DFT results

Pb₂HfSnO₆ (No. 12) | vdW-DF-cx | calculated smallest direct gap: 2.352 eV
wurtzite MgTe (P63mc) | GW (G0W0@LDA) | calculated smallest direct gap: 3.409 eV [experimental value: band gap 3.49 eV (β, wurtzite, direct)]
1T-hafnium(IV) selenide (No. 164), ε_[112̄0] = +0.8%, uniaxial | GW (G0W0@PBE) | calculated smallest direct gap: 2.071 eV [experimental value: unstrained HfSe2 (1T, P-3m1): smallest direct gap 2.02 eV (reflectivity)]
diantimony triselenide (Sb₂Se₃) (No. 62) | HSE06@PBE | calculated smallest direct gap: 1.238 eV [experimental value: smallest direct gap 1.22 eV]
GaAlAs2 (P3m1), +1.5% biaxial strain in the (0001) plane | PBEsol | calculated smallest direct gap: 0.628 eV
aluminum orthotantalate (AlTaO₄) (No. 12), (001) plane strained biaxially by -1% | HSE06@PBE | calculated smallest direct gap: 6.363 eV
K₃GaP₂ (No. 15) | revTPSS | calculated smallest direct gap: 1.676 eV
ordered W₀.₅Mo₀.₅S₂, sheet | HSE06 | calculated smallest direct gap: 2.328 eV
Mg₂PCl (No. 160), (0001) plane strained biaxially by -1.2% | SCAN | calculated smallest direct gap: 0.568 eV
Sn₂ZrTiO₆ (No. 25) | PBE | calculated smallest direct gap: 1.641 eV
Al2CS (P3m1), -2.4% biaxial strain in the (11-20) plane | SCAN | calculated smallest direct gap: 2.724 eV
ordered Ge₀.₁₂₅Si₀.₈₇₅ (No. 12), (010) plane strained biaxially by -1.5% | HSE06@PBE | calculated smallest direct gap: 1.066 eV
SnPtS₄ (No. 12) | PBE0@PBE | calculated smallest direct gap: 2.615 eV
LaYAl₂O₆ (No. 123), under 1.5 GPa | LDA | calculated smallest direct gap: 3.460 eV
Na₂ScTe₂F (No. 65) | HSE03 | calculated smallest direct gap: 1.189 eV
In₂GaSe₂S, sheet, uniaxial strain of +0.75% parallel to the shortest primitive vector | PBEsol | calculated smallest direct gap: 1.564 eV